Simulation summary

Boltzmann equation in PET-MAD, on a structure that the potential relaxed and DFT didn't run on Cs3Na2GeP3 [P-62m], temperature: 300 finished: average lattice thermal conductivity at room temperature from the Boltzmann transport equation with a machine-learned potential = 1.47 W/m·K, lattice thermal conductivity along the most conductive direction at room temperature from the Boltzmann transport equation with a machine-learned potential = 1.55 W/m·K, min. principal κ_L (300 K, BTE, MLIP) = 1.31 W/m·K, κ_ph anisotropy ratio (max/min, 300 K, MLFF + BTE) = 1.19, isotropic average of κ_l at room temperature in the absence of isotopic disorder (MLFF-based Boltzmann transport calculation) = 1.48 W/m·K, average phonon linewidth-to-frequency ratio at room temperature from the Boltzmann transport equation with a machine-learned interatomic potential = 3.6 %
Boltzmann equation in PET-MAD, on a structure that the potential relaxed and DFT didn't run on LiZn2ScS4 [P-3m1], temperature: 300 finished: average lattice thermal conductivity at room temperature from the Boltzmann transport equation with a machine-learned potential = 2.70 W/m·K, lattice thermal conductivity along the most conductive direction at room temperature from the Boltzmann transport equation with a machine-learned potential = 3.39 W/m·K, min. principal κ_L (300 K, BTE, MLIP) = 1.32 W/m·K, κ_ph anisotropy ratio (max/min, 300 K, MLFF + BTE) = 2.58, isotropic average of κ_l at room temperature in the absence of isotopic disorder (MLFF-based Boltzmann transport calculation) = 2.74 W/m·K, average phonon linewidth-to-frequency ratio at room temperature from the Boltzmann transport equation with a machine-learned interatomic potential = 6.5 %
Boltzmann equation in PET-MAD, on a structure that the potential relaxed and DFT didn't run on rhombohedral Li2ZnMo2N4 [R-3m, No. 166], temperature: 300 finished: average lattice thermal conductivity at room temperature from the Boltzmann transport equation with a machine-learned potential = 21.13 W/m·K, lattice thermal conductivity along the most conductive direction at room temperature from the Boltzmann transport equation with a machine-learned potential = 30.46 W/m·K, min. principal κ_L (300 K, BTE, MLIP) = 2.49 W/m·K, κ_ph anisotropy ratio (max/min, 300 K, MLFF + BTE) = 12.25, isotropic average of κ_l at room temperature in the absence of isotopic disorder (MLFF-based Boltzmann transport calculation) = 24.87 W/m·K, average phonon linewidth-to-frequency ratio at room temperature from the Boltzmann transport equation with a machine-learned interatomic potential = 0.7 %
Boltzmann equation in PET-MAD, on a structure that the potential relaxed and DFT didn't run on orthorhombic LuSCl [Pmmn, No. 59], temperature: 300 finished: average lattice thermal conductivity at room temperature from the Boltzmann transport equation with a machine-learned potential = 6.52 W/m·K, lattice thermal conductivity along the most conductive direction at room temperature from the Boltzmann transport equation with a machine-learned potential = 10.98 W/m·K, min. principal κ_L (300 K, BTE, MLIP) = 0.66 W/m·K, κ_ph anisotropy ratio (max/min, 300 K, MLFF + BTE) = 16.55, isotropic average of κ_l at room temperature in the absence of isotopic disorder (MLFF-based Boltzmann transport calculation) = 6.59 W/m·K, average phonon linewidth-to-frequency ratio at room temperature from the Boltzmann transport equation with a machine-learned interatomic potential = 1.5 %
Boltzmann equation in PET-MAD, on a structure that the potential relaxed and DFT didn't run on tetragonal Li2Be2AsP [P4/nmm, No. 129], temperature: 300 finished: average lattice thermal conductivity at room temperature from the Boltzmann transport equation with a machine-learned potential = 6.21 W/m·K, lattice thermal conductivity along the most conductive direction at room temperature from the Boltzmann transport equation with a machine-learned potential = 7.79 W/m·K, min. principal κ_L (300 K, BTE, MLIP) = 3.07 W/m·K, κ_ph anisotropy ratio (max/min, 300 K, MLFF + BTE) = 2.54, isotropic average of κ_l at room temperature in the absence of isotopic disorder (MLFF-based Boltzmann transport calculation) = 6.27 W/m·K, average phonon linewidth-to-frequency ratio at room temperature from the Boltzmann transport equation with a machine-learned interatomic potential = 2.9 %
Boltzmann equation in PET-MAD, on a structure that the potential relaxed and DFT didn't run on cubic platinum(IV) selenide [Fd-3m, No. 227], temperature: 300 finished: average lattice thermal conductivity at room temperature from the Boltzmann transport equation with a machine-learned potential = 15.04 W/m·K, lattice thermal conductivity along the most conductive direction at room temperature from the Boltzmann transport equation with a machine-learned potential = 15.04 W/m·K, min. principal κ_L (300 K, BTE, MLIP) = 15.04 W/m·K, κ_ph anisotropy ratio (max/min, 300 K, MLFF + BTE) = 1.00, isotropic average of κ_l at room temperature in the absence of isotopic disorder (MLFF-based Boltzmann transport calculation) = 15.38 W/m·K, average phonon linewidth-to-frequency ratio at room temperature from the Boltzmann transport equation with a machine-learned interatomic potential = 0.4 % [lab value: PtSe2 (P-3m1): thermal conductivity = 4.6 W/(m K) (give or take 0.7, along c, at room temperature, by frequency-domain thermoreflectance, on a bulk crystal)]
Boltzmann equation in PET-MAD (on a structure that the potential relaxed and DFT didn't) run on trigonal MgNiF6 [P312, No. 149], temperature: 300 finished: average lattice thermal conductivity at room temperature from the Boltzmann transport equation with a machine-learned potential = 7.50 W/m·K, lattice thermal conductivity along the most conductive direction at room temperature from the Boltzmann transport equation with a machine-learned potential = 9.40 W/m·K, min. principal κ_L (300 K, BTE, MLIP) = 6.60 W/m·K, κ_ph anisotropy ratio (max/min, 300 K, MLFF + BTE) = 1.43, isotropic average of κ_l at room temperature in the absence of isotopic disorder (MLFF-based Boltzmann transport calculation) = 7.60 W/m·K, average phonon linewidth-to-frequency ratio at room temperature from the Boltzmann transport equation with a machine-learned interatomic potential = 1.7 %
Boltzmann equation in PET-MAD, on a structure that the potential relaxed and DFT didn't run on K2TaSbO6 [Fm-3m], temperature: 300, grain: 20 finished: average lattice thermal conductivity at room temperature from the Boltzmann transport equation with a machine-learned potential = 20.26 W/m·K, lattice thermal conductivity along the most conductive direction at room temperature from the Boltzmann transport equation with a machine-learned potential = 20.26 W/m·K, min. principal κ_L (300 K, BTE, MLIP) = 20.26 W/m·K, κ_ph anisotropy ratio (max/min, 300 K, MLFF + BTE) = 1.00, isotropic average of κ_l at room temperature in the absence of isotopic disorder (MLFF-based Boltzmann transport calculation) = 20.48 W/m·K, average phonon linewidth-to-frequency ratio at room temperature from the Boltzmann transport equation with a machine-learned interatomic potential = 0.9 %
Boltzmann equation in PET-MAD, on a structure that the potential relaxed and DFT didn't run on monoclinic aluminum orthoniobate, temperature: 300 finished: average lattice thermal conductivity at room temperature from the Boltzmann transport equation with a machine-learned potential = 13.86 W/m·K, lattice thermal conductivity along the most conductive direction at room temperature from the Boltzmann transport equation with a machine-learned potential = 18.25 W/m·K, min. principal κ_L (300 K, BTE, MLIP) = 11.28 W/m·K, κ_ph anisotropy ratio (max/min, 300 K, MLFF + BTE) = 1.62, isotropic average of κ_l at room temperature in the absence of isotopic disorder (MLFF-based Boltzmann transport calculation) = 13.87 W/m·K, average phonon linewidth-to-frequency ratio at room temperature from the Boltzmann transport equation with a machine-learned interatomic potential = 1.5 % [lab value: thermal conductivity = 2 W/(m K) (polycrystal, 90.6% dense, 298 K, laser flash with DSC heat capacity)]
Boltzmann equation in PET-MAD, on a structure that the potential relaxed and DFT didn't run on orthorhombic TiPN3 [Amm2, No. 38], temperature: 300 finished: average lattice thermal conductivity at room temperature from the Boltzmann transport equation with a machine-learned potential = 23.53 W/m·K, lattice thermal conductivity along the most conductive direction at room temperature from the Boltzmann transport equation with a machine-learned potential = 33.52 W/m·K, min. principal κ_L (300 K, BTE, MLIP) = 13.45 W/m·K, κ_ph anisotropy ratio (max/min, 300 K, MLFF + BTE) = 2.49, isotropic average of κ_l at room temperature in the absence of isotopic disorder (MLFF-based Boltzmann transport calculation) = 23.72 W/m·K, average phonon linewidth-to-frequency ratio at room temperature from the Boltzmann transport equation with a machine-learned interatomic potential = 1.3 %
Boltzmann equation in PET-MAD, on a structure that the potential relaxed and DFT didn't run on tetragonal BaB2S4 [P4/nbm, No. 125], temperature: 300 finished: average lattice thermal conductivity at room temperature from the Boltzmann transport equation with a machine-learned potential = 7.98 W/m·K, lattice thermal conductivity along the most conductive direction at room temperature from the Boltzmann transport equation with a machine-learned potential = 18.92 W/m·K, min. principal κ_L (300 K, BTE, MLIP) = 2.52 W/m·K, κ_ph anisotropy ratio (max/min, 300 K, MLFF + BTE) = 7.52, isotropic average of κ_l at room temperature in the absence of isotopic disorder (MLFF-based Boltzmann transport calculation) = 8.48 W/m·K, average phonon linewidth-to-frequency ratio at room temperature from the Boltzmann transport equation with a machine-learned interatomic potential = 1.7 %
Boltzmann equation in PET-OMat, on a structure that the potential relaxed and DFT didn't run on tetragonal Pr3HoO4Te2 [P4mm, No. 99], temperature: 300 finished: average lattice thermal conductivity at room temperature from the Boltzmann transport equation with a machine-learned potential = 5.78 W/m·K, lattice thermal conductivity along the most conductive direction at room temperature from the Boltzmann transport equation with a machine-learned potential = 7.95 W/m·K, min. principal κ_L (300 K, BTE, MLIP) = 1.45 W/m·K, κ_ph anisotropy ratio (max/min, 300 K, MLFF + BTE) = 5.49, isotropic average of κ_l at room temperature in the absence of isotopic disorder (MLFF-based Boltzmann transport calculation) = 5.86 W/m·K, average phonon linewidth-to-frequency ratio at room temperature from the Boltzmann transport equation with a machine-learned interatomic potential = 1.5 %
Boltzmann equation in PET-MAD (on a structure that the potential relaxed and DFT didn't) run on NaS [Pmmn], temperature: 300 finished: average lattice thermal conductivity at room temperature from the Boltzmann transport equation with a machine-learned potential = 2.20 W/m·K, lattice thermal conductivity along the most conductive direction at room temperature from the Boltzmann transport equation with a machine-learned potential = 2.30 W/m·K, min. principal κ_L (300 K, BTE, MLIP) = 2.10 W/m·K, κ_ph anisotropy ratio (max/min, 300 K, MLFF + BTE) = 1.07, isotropic average of κ_l at room temperature in the absence of isotopic disorder (MLFF-based Boltzmann transport calculation) = 2.20 W/m·K, average phonon linewidth-to-frequency ratio at room temperature from the Boltzmann transport equation with a machine-learned interatomic potential = 4.7 %
Boltzmann equation in PET-MAD, on a structure that the potential relaxed and DFT didn't run on trigonal barium metaantimonate [P-31m, No. 162], temperature: 300 finished: average lattice thermal conductivity at room temperature from the Boltzmann transport equation with a machine-learned potential = 7.67 W/m·K, lattice thermal conductivity along the most conductive direction at room temperature from the Boltzmann transport equation with a machine-learned potential = 9.54 W/m·K, min. principal κ_L (300 K, BTE, MLIP) = 3.93 W/m·K, κ_ph anisotropy ratio (max/min, 300 K, MLFF + BTE) = 2.42, isotropic average of κ_l at room temperature in the absence of isotopic disorder (MLFF-based Boltzmann transport calculation) = 7.72 W/m·K, average phonon linewidth-to-frequency ratio at room temperature from the Boltzmann transport equation with a machine-learned interatomic potential = 1.0 %
Boltzmann equation in PET-MAD, on a structure that the potential relaxed and DFT didn't run on MgMoN2 [P63/mmc], temperature: 300 finished: average lattice thermal conductivity at room temperature from the Boltzmann transport equation with a machine-learned potential = 45.54 W/m·K, lattice thermal conductivity along the most conductive direction at room temperature from the Boltzmann transport equation with a machine-learned potential = 56.02 W/m·K, min. principal κ_L (300 K, BTE, MLIP) = 24.6 W/m·K, κ_ph anisotropy ratio (max/min, 300 K, MLFF + BTE) = 2.28, isotropic average of κ_l at room temperature in the absence of isotopic disorder (MLFF-based Boltzmann transport calculation) = 56.36 W/m·K, average phonon linewidth-to-frequency ratio at room temperature from the Boltzmann transport equation with a machine-learned interatomic potential = 0.4 %
Boltzmann equation in PET-MAD (on a structure that the potential relaxed and DFT didn't) run on chalcopyrite CdGeAs2 [I-42d], temperature: 300, grain: 50 finished: average lattice thermal conductivity at room temperature from the Boltzmann transport equation with a machine-learned potential = 8.20 W/m·K, lattice thermal conductivity along the most conductive direction at room temperature from the Boltzmann transport equation with a machine-learned potential = 8.30 W/m·K, min. principal κ_L (300 K, BTE, MLIP) = 8.10 W/m·K, κ_ph anisotropy ratio (max/min, 300 K, MLFF + BTE) = 1.03, isotropic average of κ_l at room temperature in the absence of isotopic disorder (MLFF-based Boltzmann transport calculation) = 8.30 W/m·K, average phonon linewidth-to-frequency ratio at room temperature from the Boltzmann transport equation with a machine-learned interatomic potential = 1.2 % [lab value: thermal conductivity = 4.8 W/(m K)]